According to r2SCAN meta-GGA, the (001) surface of CsAuTe (space group Pmma) has a surface energy of 0.10 J/m2.
Experiment gives Ag2MoO4 (Fd-3m) an optical gap of 3.38 eV (the highest of five samples, the lowest being 3.30 eV, at an unstated temperature, by diffuse reflectance, on a powder). According to HSE06 hybrid DFT, Ag$_{2}$MoO$_{4}$ (space group Cmcm, orthorhombic) has a computed least direct gap of 3.49 eV and a computed band gap with spin-orbit coupling of 3.37 eV.
According to r2SCAN meta-GGA, Tb$_{6}$ScMg$_{22}$ (space group R3m, rhombohedral) (remark: 4f moments left out) has a magnetic moment of 0.00 μB/atom.
At the r2SCAN meta-GGA level, Mg$_{5}$Rh$_{4}$Hg$_{2}$(0 0 1) (space group P4/mmm, tetragonal) shows a surface energy of 0.34 J/m2.
At the r2SCAN meta-GGA level, K$_{2}$Lu$_{2}$HfO$_{6}$ (space group C2/m, monoclinic) shows a shear modulus of 47 GPa and a Young's modulus of 118 GPa.
At the r²SCAN+rVV10 level, La$_{2}$SiO$_{4}$Se (space group Pbcm, orthorhombic) shows a magnetic moment of 0.00 μB/atom.
At the r²SCANh level, SnGe2O6 (space group C2/c) shows a volume of 13.2 Å³/atom.
At the r²SCAN+rVV10 level, BiSbTe$_{3}$ (space group P2/m, monoclinic) shows a formation energy of -0.20 eV/atom.
Experiment gives AlO(OH) (Pmn21) a bulk modulus of 152 GPa (powder, static compression) and a shear modulus of 145.2 GPa (single crystal, Brillouin scattering). At the HSE06 hybrid DFT level, AlO(OH) (space group Pmn2$_{1}$, orthorhombic) shows a bulk modulus in HSE06 of 169 GPa, a shear modulus in HSE06 of 143 GPa and a Young's modulus in HSE06 of 335 GPa.
At the r2SCAN meta-GGA level, Sr21Gd2O24 (space group P2/m) shows a formation energy of -3.04 eV/atom.
At the r2SCAN meta-GGA level, hydrogen at an interstitial site (H$_{i}$) in Mo$_{19}$FeSi$_{40}$ (space group C222, orthorhombic) shows a binding energy of one added H atom of -1.45 eV, a volume that one added H atom takes up of 4.2 Å³ and a change of the cell's net moment with one H atom added of 0.87 μB.
At the HSE06 hybrid DFT level, Cd9Te7Se2 (space group F-43m) shows a computed band gap of 0.96 eV.